DFT results

HSE predicts that Mg2AsCl (space group R3m) has a theoretical electronic band gap of 0.68 eV.
GGA-PBEsol gives β-Si3N4 (space group P63/m) (initial structure: P63) (remark: without LO-TO splitting) a top zone-centre optical mode of 1043 1/cm. As measured, Si3N4 (P63/m) has a highest zone-centre phonon of 1047 cm⁻¹ (Raman).
revPBE predicts that fcc Au has a N(E) within ~0.2 eV of E_F of 0.295 states/eV per atom, a Fermi-surface average of v_F of 13.21 10⁵ m/s, a polycrystalline shear modulus in the Voigt-Reuss-Hill approximation of 17.15 GPa, a VRH Young's modulus of 49.25 GPa, an elastic constant C11 of 141.8 GPa and an elastic constant C12 of 121.4 GPa. When it is measured, the shear modulus is 28 GPa (fcc, 293 K), the Young's modulus is 80 GPa (fcc, 293 K), the C11 is 186 GPa (single crystal, 298 K, adiabatic) and the C12 is 164.5 GPa (single crystal).
PET-OMAD-S+D3(BJ) (machine-learned potential) gives Sn3N4 (space group I-43d) a V/N of 14.3 Å³/atom.
PET-OMat-S (machine-learned potential) predicts that InAg (space group P4/mmm) (+2.4% (001) biaxial strain) has a lowest zone-centre optic mode frequency (negative when imaginary) of 69.72 1/cm.
r²SCAN gives ZrTiSi2 (space group Cmmm) a N(E) within ~0.2 eV of E_F of 0.516 states/eV per atom.
r²SCAN predicts that Zn3MoN4 (space group P21) has a V/N of 12.5 Å³/atom. In experiments on Zn3MoN4 (Pmn21), the volume is 12.33 Å³/atom (295 K, diffraction).
PBE+U gives VNi3Na2O8 (space group Pc) a V/N of 11.9 Å³/atom.